Simulation summary

MgZr2Pd3 (P4/mmm) by DFT-LDA → volume 17 Å³ per atom
monoclinic Hf$_3$S$_2$Se$_3$Te (Cm) by HSE06+D3(BJ) → volume 24 Å³ per atom
tetragonal BaAuIn$_3$ intermetallic (I4mm), +2% biaxial strain in the (110) plane by GGA-PBEsol → volume 28 Å³ per atom
rhombohedral Cd$_3$MgS$_2$Se$_2$ (R3m) by GGA-PBEsol → volume 26 Å³ per atom
orthorhombic Ag$_2$AsOF$_5$ (Imm2) by AM05 → volume 18 Å³ per atom
Y2PdCuAl4 (Amm2) by PET-MAD-S 1.6 (machine-learned potential) → volume 19 Å³ per atom
trigonal Pb$_3$SSe$_2$ (P$\bar{3}$m1) by DFT-LDA → volume 27 Å³ per atom
Ti3C2Ge (P63/mmc) by GGA-PBEsol → volume 12 Å³ per atom
orthorhombic SnGe$_3$O$_8$ (Cmmm) by PET-OMAD-S (machine-learned potential) → volume 10 Å³ per atom
cubic Na$_4$BrF$_3$ (Pm$\bar{3}$m) by PBEsol+D3(BJ) → volume 16 Å³ per atom
PbCdSn2Se4 (C2/m) by r²SCAN → volume 27 Å³ per atom
tetragonal Fe$_2$RuAl$_3$ intermetallic (P4/mmm) by r²SCAN (remark: doubtful: it relaxed to a cell whose proportions differ from the given one's by over 8%) → volume 13 Å³ per atom
rhombohedral strontium copper germanide Sr$_2$CuGe (R3m) by OFR2 → volume 32 Å³ per atom
rhombohedral tin lead silicide Sn$_4$PbSi$_3$ (R3m) by MS2 → volume 29 Å³ per atom
Zr2Zn2GaSn (P-6m2) by r²SCAN → volume 18 Å³ per atom
solid hydrogen peroxide (HO) (P4$_1$2$_1$2) by r²SCAN+D3(BJ) → volume 7 Å³ per atom; vs experiment: volume 8.24 Å³/atom (diffraction)
Cd2YSbO6 (R3) by MACE-MPA-0 (machine-learned potential) → volume 14 Å³ per atom
hexagonal francium scandium sulfide FrScS$_2$ (P6$_3$/mmc) by SG4 → volume 25 Å³ per atom
half-Heusler IrTiAs (F$\bar{4}$3m) by SCAN+rVV10 → volume 17 Å³ per atom
tetragonal Ir$_5$Ni intermetallic (P4/mmm), +1% biaxial strain in the (110) plane by SevenNet-0 (machine-learned potential) → volume 14 Å³ per atom
rhombohedral AlGa$_3$N$_2$Sb$_2$ (R3m) by HSE → volume 19 Å³ per atom
Ga4C2SSe (I-4) by HSE → volume 16 Å³ per atom
tetragonal In$_4$N$_2$PAs (I$\bar{4}$), +1.5% biaxial strain in the (001) plane by optB88-vdW → volume 21 Å³ per atom
tetragonal Si$_4$CGe$_3$ (P$\bar{4}$m2) by AM05 → volume 18 Å³ per atom